Formula	Symmetry	System	Functional	Remark	Calculated energy band gap [eV]	experimental value
ordered Sn0.25Si0.75	Pmmn, orthorhombic	(010)-plane biaxial strain: -1.5%	HSE06	-	0.7	-
Ta2HfC3	P-3m1, trigonal	-	HSE06	-	0.0	-
lithium gallium telluride (LiGaTe2)	P-4m2, tetragonal	-	MGGAC	-	1.7	LiGaTe2 (chalcopyrite, I-42d): band gap = 2.31 eV
germanium dioxide (GeO2)	C2/m, monoclinic	-	LDA	-	2.3	GeO2 (rutile, P42/mnm): band gap = 4.68 eV (10 K, optical absorption)
hexagonal MnPtGa	P63/mmc	-	r²SCAN+SOC	-	0.0	-
Ag2AsS3	Imm2, orthorhombic	(100)-plane biaxial strain: -4.5%, cell clamped out of plane	r2SCAN	-	0.0	-
titanium diselenide (TiSe2)	R3m, rhombohedral	-	MS0	doubtful: so small a gap may close between the k-points	0.1	TiSe2 (P-3m1): band gap = 0.07 eV
Ge2S3	R-3m, rhombohedral	-	r²SCAN+rVV10+SOC	-	0.0	-
SnCuZr	P-6m2, hexagonal	with the lattice vectors of ZrCuGa	HSE06	-	0.0	-
CSi3	P-6m2, hexagonal	-	optPBE-vdW	-	0.0	-
SiSSe	Cmmm, orthorhombic	-	PBEsol+D3	-	1.9	-
BaRa3F8	Pm-3m	-	PBE0-1/3+SOC	-	9.3	-